Computed values

Zn2SSe in P3m1
functional: GGA-PBEsol
formation energy: -0.73 eV atom⁻¹

orthorhombic Ca4CdO5 in Immm
functional: GGA-PBEsol
formation energy: -2.68 eV atom⁻¹

rhombohedral InGa2Al2Sb5 in R3m
functional: PET-OMAD-S (machine-learned potential)
formation energy: -0.10 eV atom⁻¹

cubic ordered GaSb0.75P0.25 in P-43m
functional: LDA
formation energy: -0.17 eV atom⁻¹

Re3S4Cl in P-1
functional: MACE-MPA-0+D3(BJ) (machine-learned potential)
formation energy: -0.69 eV atom⁻¹

In2AlGaP4 in Cm
functional: r²SCAN+D4
formation energy: -0.48 eV atom⁻¹

rhombohedral Nb2VMoO6 in R3
functional: GGA-PBE
remark: doubtful: it includes the strain energy of another functional's geometry
formation energy: -2.13 eV atom⁻¹

tetragonal ZrVCoSi2 in I-4m2
functional: r²SCAN
remark: doubtful: it includes the strain energy of another functional's geometry
formation energy: -0.59 eV atom⁻¹

LaNi2SnSi in I4mm
functional: MACE-MPA-0 (machine-learned potential)
formation energy: -0.64 eV atom⁻¹

cubic Cu2O in Pn-3m
functional: GGA-PBEsol
formation energy: -0.41 eV atom⁻¹
measured: formation enthalpy -167 kJ/mol (Cu2O type, 298 K)

B2 ScRu in Pm-3m
functional: GGA-PBEsol
remark: doubtful: it includes the strain energy of another functional's geometry
formation energy: -0.52 eV atom⁻¹
measured: formation enthalpy -89 kJ/mol (powder, direct synthesis calorimetry)

monoclinic Ge2SiN4 in Pm
functional: MACE-MPA-0 (machine-learned potential)
formation energy: -0.46 eV atom⁻¹

tetragonal CsRbSnBr4Cl2 in I-4m2
functional: GGA-PBE
formation energy: -1.41 eV atom⁻¹

rhombohedral AlIn2GaO6 in R3
functional: GGA-PBEsol
formation energy: -2.01 eV atom⁻¹

orthorhombic Cs4AgAu3O4 in Fmm2
functional: PBE+D3(BJ)
formation energy: -0.90 eV atom⁻¹

PdAu2 in I4/mmm
functional: LDA
formation energy: -0.07 eV atom⁻¹

La9Pd5Pt in P1
functional: GGA-PBE
remark: doubtful: it includes the strain energy of another functional's geometry
formation energy: -0.67 eV atom⁻¹

Cu2ZnSnSe3S in P1
functional: GGA-PBEsol
formation energy: -0.40 eV atom⁻¹

tetragonal NaAgSc2Te2Se2 in P4/mmm
functional: r²SCAN
formation energy: -1.17 eV atom⁻¹

ZrScAgHg5 in Amm2
functional: GGA-PBEsol
formation energy: -0.27 eV atom⁻¹

Pb3SSeTe in P3m1
functional: LDA
formation energy: -0.49 eV atom⁻¹

rhombohedral GeBi2Te4 in R3m, free-standing 2D crystal, layer number N = 1
functional: RPBE
remark: doubtful: it includes the strain energy of another functional's geometry
formation energy: -0.18 eV atom⁻¹

LaAgAl3 in I4mm
functional: LDA
remark: doubtful: it includes the strain energy of another functional's geometry
formation energy: -0.45 eV atom⁻¹

cubic Sn3PbS4 in Pm-3m
functional: PET-OMat-S (machine-learned potential)
formation energy: -0.45 eV atom⁻¹